DFT results

Task: estimate the PBEsol result for the (100) surface of TiRh2Sn (I4/mmm) (6.1 Å film).
Answer: E_vac − EF 4.39 eV

Task: estimate the rSCAN result for N(O) (next to 2 Ca and 2 Sn) in Ca₃Sn₂O₇ (Cmc2₁) (1 in every 14 substituted) (remark: doubtful: it includes the strain energy of another functional's geometry).
Answer: energy of substitution 5.13 eV

Task: estimate the r2SCAN result for Fe(Ru) (site 5 of 7) in Ru₇Co₅ (P3m1) (14.3% Fe-doped) (remark: not the ground state).
Answer: unit-cell parameter a 2.648 Å, c-axis length 24.58 Å, average bond length at the dopant site (12 nearest neighbors) 2.583 Å and lattice volume change on a per-atom basis -0.900 %

Experimentally, Al0.8In0.2N (alloy, P63mc) has a band gap of 4.24 eV (film, along c, 300 K, spectroscopic ellipsometry).
Task: estimate the r²SCAN+D4 result for a neutral In vacancy in InAl4N5 (Imm2) (50-atom cell).
Answer: calculated largest gap near EF 1.630 eV and calculated gap between the highest occupied and lowest unoccupied levels 0.863 eV

Q: What does mTASK give for a (1 1 0)-oriented surface of Tl₂S₂Te (Cmc2₁) (film thickness 5.9 Å)?
A: The IP is 4.35 eV.

Task: estimate the PET-MAD-S 1.6 (machine-learned potential) result for In6Bi2SbSe3 (C2/m).
Answer: bulk elastic modulus 57 GPa

Task: estimate the PBEsol result for Bi2InS4I (C2/m) (remark: doubtful).
Answer: directionally averaged hole effective mass (harmonic mean) 0.706 m_e

Task: estimate the PBEsol result for FrNa₂P (Pmmn).
Answer: mean atomic volume 31.7 Å3/atom

Q: What does PBEsol give for v(N)⁰ (site 3 of 8) in In₆GaAlN₈ (Cm) (32-atom supercell, referenced to the pure elements)?
A: The E_f is 2.75 eV.

Q: What does r2SCAN give for Siᵢ⁰ in Ge₅Si (R32) (48-site supercell) (remark: doubtful: the result may have an error that comes from the set-up or the analysis)?
A: The max. displacement of host atoms is 2.430 Å.

Q: What does SG4 give for a (110) film of CdSiSb2 (about 9 Å thick (on the ordered crystal's own axes), with As for the outermost Sb)?
A: The calculated electronic band gap is 0.40 eV.

Task: estimate the HSE06 result for vanadium replacing tantalum in thoreaulite (Ta₂SnO₆) (1 in every 8 substituted).
Answer: calculated largest gap near EF 2.066 eV and calculated gap between the highest occupied and lowest unoccupied levels 2.066 eV

Q: What does r²SCAN+D3(BJ) give for Zr₃NbTe₈ (R-3m)?
A: The unit-cell parameter a is 7.781 Å and the c-axis length is 21.03 Å.

Task: estimate the PBEsol result for a (10-10)-oriented surface of Sc₆MnAs₂ (P-62m) (film thickness 18.7 Å).
Answer: DOS within ~0.2 eV of EF 0.827 states/eV per atom

Task: estimate the PBEsol result for ZrMoO₅ (C2/c).
Answer: Hill-averaged shear modulus GH 21.02 GPa, VRH-averaged elastic modulus E 52.76 GPa, Poisson's ratio (Voigt–Reuss–Hill average) 0.255, polycrystalline longitudinal sound velocity 4.171 km s⁻¹, transverse sound velocity vt of the polycrystalline aggregate 2.392 km s⁻¹ and Debye temperature from elastic constants 306.2 K

Q: What does r²SCAN+rVV10 give for a (10-10)-oriented surface of PdNiF₆ (R-3) (film thickness 5.7 Å)?
A: The max. atomic spin moment ms is 1.794 μ_B.

Task: estimate the r2SCAN result for v(P)⁰ (site 2 of 2) in Al₃PAsSb (P3m1) (48-atom supercell, referenced to the pure elements).
Answer: E_f 4.41 eV

Experimentally, Sn3O4 (P21/c) has a band gap of 2.46 eV (powder, nanostructure, UV-vis diffuse reflectance).
Q: What does HSE06 give for Cu substituting for Sn (6-fold site) in Sn3O4 (P21/c) (1 in 12) (remark: doubtful: the moment doesn't fit the electron count, so bands are partly filled on this k-mesh)?
A: The calculated largest gap near EF is 0.994 eV, the calculated gap between the highest occupied and lowest unoccupied levels is 0.000 eV, the M_tot per cell is 1.75 μ_B and the max. atomic spin moment ms is 1.083 μ_B.

Q: What does r2SCAN give for Sb(Sn) in NbMoSn₄ (I4/mcm) (1 in every 16 substituted)?
A: The energy of substitution is -0.20 eV.

Q: What does HSE06 give for LaCoRhPt₃ (Imma) (remark: not the ground state)?
A: The net magnetic moment μ is 0.47 μ_B/atom.

Task: estimate the rVV10 result for a neutral S vacancy (site 1 of 3) in PdNb2S6 (C2/m) (27-atom cell).
Answer: DOS within ~0.4 eV of EF 0.313 states/eV per atom

Q: What does optPBE-vdW give for BaRhF₆ (R-3m)?
A: The DOS within ~0.4 eV of EF is 0.635 states/eV per atom, the spin polarisation near the Fermi level is -57.25 % and the max. atomic spin moment ms is 0.662 μ_B.

Task: estimate the HSE06 result for Y(La)⁰ in LaYO₃ (P-6m2) (45-atom supercell, referenced to the pure elements) (remark: doubtful: it includes the strain energy of another functional's geometry).
Answer: E_f -0.40 eV

Q: What does HSEsol give for Zr₃Ti₃Ta₂N₂ (Fmmm)?
A: The calculated electronic band gap is 0.00 eV.